Calculations on a cerium-on-neodymium substitution (Ce_Nd) in CoNdSi3 in I4mm (1 of 5 replaced) with DFT (PBEsol) yield a length of lattice vector a of 4.049 Å, a unit-cell edge length c of 9.515 Å, a ⟨dNN⟩ (dopant site, 17-fold coordination) of 3.115 Å and a relative change in volume per atom of 0.029 %.
In experiments on Na2BaFeV2O8 (P-3m1), a = 5.573, c = 7.103 Å (293 K, diffraction). Calculations on Na2BaFeV2O8 in P-3m1 with r2SCAN meta-GGA yield a length of lattice vector a of 5.570 Å, a unit-cell edge length c of 7.002 Å, a crystal density of 4.140 g/cm^3, an avg. NN distance rNN of 1.898 Å and an average Na nearest-neighbor distance of 2.298 Å.
With r2SCAN meta-GGA, we obtain for ordered Hf0.5Ti0.5CuSi2 in P4mm a length of lattice vector a of 3.619 Å, a unit-cell edge length c of 8.743 Å, a crystal density of 6.753 g/cm^3, an avg. NN distance rNN of 2.503 Å and a mean bond length at the Hf site for 12-fold coordination of 2.840 Å.
Calculations on Ir substituting for Ru in CaRuBN in P4/nmm (25% Ir) with r2SCAN meta-GGA yield a length of lattice vector a of 3.609 Å, a unit-cell edge length c of 7.976 Å, a ⟨dNN⟩ (dopant site, 8-fold coordination) of 2.416 Å and a relative change in volume per atom of 0.568 %.
With r2SCAN meta-GGA, we obtain for Ga6As5Sb in Pmm2 a length of lattice vector a of 4.066 Å, a b-axis length of 12.21 Å and a unit-cell edge length c of 5.730 Å.
With r2SCAN meta-GGA, we obtain for a lead-on-indium substitution (Pb_In) (4-fold site) in SnIn2CuAu2 in P-4m2 (1 of 8 replaced) a length of lattice vector a of 4.546 Å, a unit-cell edge length c of 6.489 Å, a ⟨dNN⟩ (dopant site, 4-fold coordination) of 2.809 Å and a relative change in volume per atom of 1.448 %.
With r2SCAN+D3(BJ), we obtain for VTiCl6 in C2/m a length of lattice vector a of 6.137 Å, a b-axis length of 10.63 Å and a unit-cell edge length c of 5.883 Å.
With HSE06 hybrid DFT, we obtain for a vanadium-on-calcium substitution in SnCa2O4 in Pbam (1 of 8 replaced) a length of lattice vector a of 5.729 Å, a b-axis length of 9.736 Å, a unit-cell edge length c of 3.235 Å, a ⟨dNN⟩ (dopant site, 7-fold coordination) of 2.358 Å and a relative change in volume per atom of -0.952 %.
Calculations on YNi12 in I4/mmm with r2SCAN meta-GGA yield a length of lattice vector a of 8.139 Å and a unit-cell edge length c of 4.644 Å.
Calculations on Br substituting for O in alpha-AgGaO2 in R-3m (7.14% Br) with r2SCAN meta-GGA yield a length of lattice vector a of 3.023 Å, a unit-cell edge length c of 19.53 Å, a ⟨dNN⟩ (dopant site, 4-fold coordination) of 2.504 Å and a relative change in volume per atom of 7.032 %.
With HSE06+D3, we obtain for GaAgP2S6 in C2 a length of lattice vector a of 6.041 Å, a b-axis length of 10.47 Å, a unit-cell edge length c of 6.892 Å, a crystal density of 3.434 g/cm^3, an avg. NN distance rNN of 2.141 Å and a β (conventional cell) of 106.6 deg.
Calculations on NiFeZr2Hf2As2 in Pm with r2SCAN meta-GGA yield a length of lattice vector a of 5.314 Å, a b-axis length of 3.681 Å, a unit-cell edge length c of 7.538 Å, a crystal density of 9.586 g/cm^3, an avg. NN distance rNN of 2.529 Å and a mean bond length at the Zr site for 7-fold coordination of 2.781 Å.
Calculations on Rh4SiP in R-3m with r2SCAN meta-GGA yield a length of lattice vector a of 3.923 Å and a unit-cell edge length c of 19.11 Å.
With r2SCAN meta-GGA, we obtain for Ba8RhPtAg2 in P2/m a length of lattice vector a of 7.661 Å, a b-axis length of 9.428 Å and a unit-cell edge length c of 7.783 Å.
With r2SCAN meta-GGA, we obtain for an antimony-on-phosphorus substitution (Sb_P) (next to 1 Al and 3 Ga) in AlGa6P2As5 in Cm (1 of 6 replaced) a length of lattice vector a of 17.38 Å, a b-axis length of 3.988 Å, a unit-cell edge length c of 9.767 Å, a ⟨dNN⟩ (dopant site, 4-fold coordination) of 2.593 Å and a relative change in volume per atom of 1.751 %.
With r2SCAN meta-GGA, we obtain for NiPt3RhW in Cmcm a length of lattice vector a of 2.750 Å, a b-axis length of 14.09 Å, a unit-cell edge length c of 8.871 Å, a crystal density of 17.98 g/cm^3, an avg. NN distance rNN of 2.666 Å and a min. internuclear distance of 2.652 Å.
Calculations on a manganese-on-zirconium substitution (Mn_Zr) (6-fold site) in AlZr3C2 MAX phase (1 of 18 replaced) with r2SCAN meta-GGA yield a length of lattice vector a of 3.319 Å, a unit-cell edge length c of 19.74 Å, a ⟨dNN⟩ (dopant site, 6-fold coordination) of 2.333 Å and a relative change in volume per atom of -1.915 %.
Calculations on a zirconium-on-hafnium substitution (Zr_Hf) (6-fold site) in Ti2Ni-type RhHf2 (1 of 16 replaced) with r2SCAN meta-GGA yield a length of lattice vector a of 12.32 Å, a ⟨dNN⟩ (dopant site, 6-fold coordination) of 2.794 Å and a relative change in volume per atom of 0.284 %.
When VS2 (P-3m1) is measured, a = 3.221, c = 5.755 Å (octahedral coordination). Calculations on 1T-VS2 with rVV10 yield a length of lattice vector a of 3.243 Å, a unit-cell edge length c of 5.816 Å, a crystal density of 3.607 g/cm^3, an avg. NN distance rNN of 2.374 Å and a mean bond length at the S site for 3-fold coordination of 2.374 Å.
With r2SCAN meta-GGA, we obtain for AlMn4Ge in Pmc21 (remark: doubtful: the cells may differ in a second way, such as a distortion that only some of them made, so their differences needn't come from the stated change) a length of lattice vector a of 3.935 Å, a b-axis length of 7.950 Å and a unit-cell edge length c of 5.344 Å.
Calculations on Li substituting for Cd in Cs3CdCl5 in I4/mcm (1 in 4) with r2SCAN meta-GGA yield a length of lattice vector a of 9.217 Å, a unit-cell edge length c of 15.11 Å, a ⟨dNN⟩ (dopant site, 4-fold coordination) of 2.366 Å and a relative change in volume per atom of -1.381 %.
Experiment gives NbLuO4 (C2/c) a = 6.981, b = 10.827, c = 5.041 Å (single crystal, single-crystal X-ray diffraction, on the paper's own axes). With DFT (PBEsol), we obtain for M-fergusonite NbLuO4 a length of lattice vector a of 6.943 Å, a b-axis length of 10.79 Å, a unit-cell edge length c of 5.028 Å, a crystal density of 7.834 g/cm^3, an avg. NN distance rNN of 1.946 Å and a β (conventional cell) of 131.6 deg.
Calculations on ordered W0.5Mo0.5S0.25Te1.75 in P3m1 with r2SCAN+rVV10 yield a length of lattice vector a of 3.488 Å and a unit-cell edge length c of 28.01 Å.
Calculations on an aluminum-on-palladium substitution (Al_Pd) (4-fold site) in Fe2P-type Pd2Ge (doped with 8.33% aluminum) with r2SCAN meta-GGA yield a length of lattice vector a of 7.038 Å, a unit-cell edge length c of 3.160 Å, a ⟨dNN⟩ (dopant site, 4-fold coordination) of 2.635 Å and a relative change in volume per atom of 0.300 %.
Calculations on GaZn4Ca5 in P4/mmm with r2SCAN meta-GGA yield a length of lattice vector a of 3.659 Å, a unit-cell edge length c of 18.23 Å, a crystal density of 3.618 g/cm^3, an avg. NN distance rNN of 3.157 Å and a min. internuclear distance of 3.148 Å.
Calculations on Au substituting for Pd in L12 FePd3 in Pm-3m (1 in 24) with DFT (PBEsol) yield a length of lattice vector a of 3.833 Å, a ⟨dNN⟩ (dopant site, 12-fold coordination) of 2.733 Å and a relative change in volume per atom of 0.556 %.
Calculations on Co3Ti5 in P4/mmm with r2SCAN meta-GGA yield a length of lattice vector a of 2.991 Å and a unit-cell edge length c of 12.69 Å.
Experimentally, MoP2 (Cmc21) has a = 3.145, b = 11.184, c = 4.984 Å (X-ray powder diffraction, on the paper's own axes). With r2SCAN meta-GGA, we obtain for MoP2 in Cmc21 a length of lattice vector a of 3.162 Å, a b-axis length of 11.20 Å and a unit-cell edge length c of 5.000 Å.
Calculations on a carbon-on-nitrogen substitution (C_N) (next to 1 Mg and 3 Sc) in SnSc6MgN8 in P-42m (1 of 16 replaced) with r2SCAN meta-GGA yield a length of lattice vector a of 4.907 Å, a unit-cell edge length c of 9.653 Å, a ⟨dNN⟩ (dopant site, 4-fold coordination) of 2.171 Å and a relative change in volume per atom of 0.890 %.
With r2SCAN+D3(BJ), we obtain for a bromine-on-tellurium substitution (Br_Te) (6-fold site) in beta-As2Te3 in R-3m (1 of 21 replaced) a length of lattice vector a of 4.069 Å, a unit-cell edge length c of 29.51 Å, a ⟨dNN⟩ (dopant site, 6-fold coordination) of 3.119 Å and a relative change in volume per atom of 0.343 %.
With r2SCAN meta-GGA, we obtain for Mo2RuVO10 in P4 a length of lattice vector a of 6.780 Å and a unit-cell edge length c of 3.776 Å.
In experiments on Ru4LaAs12 (Im-3), a = 8.508 Å. With r2SCAN meta-GGA, we obtain for skutterudite Ru4LaAs12 a length of lattice vector a of 8.545 Å.